First-principles data

formula; space group; theory; remark; result; experimental value
GaBr₃; P2₁/c, #14; HSE06+D3; -; "a-axis lattice constant 8.801 angstrom; b 5.506 angstrom; unit-cell edge length c 10.895 angstrom; lattice angle β 107.74 °"; -
RbTbSe₂; R3̄m, #166; MS2; -; "a-axis lattice constant 4.213 angstrom; unit-cell edge length c 23.725 angstrom"; a = 4.22, c = 23.631 Å (153 K, X-ray diffraction)
Mn5Si3-type Y₅Si₃; -; revPBE+D3; -; "a-axis lattice constant 8.349 angstrom; unit-cell edge length c 6.243 angstrom"; a = 8.41, c = 6.344 Å
BaZnOS; Cmcm; revPBE; -; "a-axis lattice constant 4.011 angstrom; b 13.184 angstrom; unit-cell edge length c 6.225 angstrom"; a = 3.962, b = 12.854, c = 6.117 Å (240 K, diffraction, on the paper's own axes)
Hf5Sn3; P63/mcm; HSE06+D3; -; "a-axis lattice constant 8.295 angstrom; unit-cell edge length c 5.617 angstrom"; a = 8.39 Å (Mn5Si3 type)
AgNbO3; Pbcm; revTPSS; -; "a-axis lattice constant 5.561 angstrom; b 5.623 angstrom; unit-cell edge length c 15.620 angstrom"; a = 5.547, b = 5.604, c = 15.642 Å (polycrystal, 295 K, on the paper's own axes)
α-Li₂IrO₃; -; DFT-PBE; -; "a-axis lattice constant 5.347 angstrom; b 8.495 angstrom; unit-cell edge length c 5.225 angstrom; lattice angle β 110.71 °"; a = 5.175, b = 8.936, c = 5.119 Å (single crystal, 295 K, single-crystal X-ray diffraction, on the paper's own axes)
Ba6BiB3S12; P21/c; HSE06+D3; -; "a-axis lattice constant 12.741 angstrom; b 20.860 angstrom; unit-cell edge length c 8.208 angstrom; lattice angle β 101.39 °"; -
CeB₄; P4/mbm, #127; optB88-vdW; -; "a-axis lattice constant 7.187 angstrom; unit-cell edge length c 4.088 angstrom"; a = 7.205, c = 4.091 Å (tetragonal)
AgBiP2S6; P-1; MS2; it relaxed far from the starting structure; "a-axis lattice constant 6.438 angstrom; b 7.404 angstrom; unit-cell edge length c 9.849 angstrom; α 95.01 °; lattice angle β 89.61 °; γ 97.00 °"; a = 6.383, b = 7.144, c = 9.537 Å (single crystal, 298 K, single-crystal X-ray diffraction, on the paper's own axes)
BaMgF₄; Cmc2₁, #36; optB86b-vdW; -; "a-axis lattice constant 4.136 angstrom; b 14.544 angstrom; unit-cell edge length c 5.834 angstrom"; a = 4.126, b = 14.518, c = 5.821 Å (orthorhombic BaZnF4 type, single crystal, Cmc21 setting, single-crystal diffraction data from literature, on the paper's own axes)
geikielite (MgTiO3); R-3; revPBE; -; "a-axis lattice constant 5.129 angstrom; unit-cell edge length c 14.160 angstrom"; a = 5.054, c = 13.898 Å (ilmenite, ceramic, hexagonal setting, X-ray diffraction)
corundum-type Mg₄Ta₂O₉; -; r2SCAN+D4; -; "a-axis lattice constant 5.145 angstrom; unit-cell edge length c 13.996 angstrom"; a = 5.161, c = 14.043 Å
rutile ZnF2; P42/mnm; optB86b-vdW; -; "a-axis lattice constant 4.739 angstrom; unit-cell edge length c 3.157 angstrom"; a = 4.72, c = 3.14 Å (rutile)
sulvanite (Cu₃VS₄); -; revPBE+D3; -; a-axis lattice constant 5.249 angstrom; a = 5.38 Å (H2_4, diffraction)
Li2In2GeS6; Cc; DFT-r2SCAN; -; "a-axis lattice constant 12.305 angstrom; unit-cell edge length c 12.253 angstrom; lattice angle β 110.09 °"; a = 12.165, b = 7.084, c = 12.131 Å (single crystal, 296 K, single-crystal diffraction, on the paper's own axes)
EuCdGeSe₄; Ama2, #40; RPBE; -; "a-axis lattice constant 11.104 angstrom; b 10.990 angstrom; unit-cell edge length c 6.843 angstrom"; a = 10.752, b = 10.627, c = 6.674 Å (293 K, X-ray diffraction, on the paper's own axes)
SmAlO3; Pnma; DFT-r2SCAN; -; "a-axis lattice constant 5.289 angstrom; b 7.470 angstrom; unit-cell edge length c 5.286 angstrom"; a = 5.29, b = 7.474, c = 5.291 Å (diffraction, on the paper's own axes)
wurtzite ZnO; P6₃mc, #186; r2SCANh; -; "a-axis lattice constant 3.231 angstrom; unit-cell edge length c 5.195 angstrom"; a = 3.25, c = 5.2 Å
spinel-type K₂Cd(CN)₄; -; HSE06+D3; -; a-axis lattice constant 12.782 angstrom; a = 12.87 Å (H1_1 (spinel type), diffraction)
GdPdBi; F-43m; revPBE; -; a-axis lattice constant 6.829 angstrom; a = 6.68 Å (single crystal, XRD on crystal facets)
spinel ZnGa2O4; Fd-3m; vdW-DF-cx; -; a-axis lattice constant 8.366 angstrom; a = 8.328 Å (spinel)
spinel FeV₂O₄; -; r2SCANh; -; a-axis lattice constant 8.379 angstrom; a = 8.49 Å (H1_1 (spinel type), diffraction)
elpasolite Cs₂AgBiCl₆; -; DFT-r2SCAN; -; a-axis lattice constant 10.818 angstrom; a = 10.777 Å (double perovskite)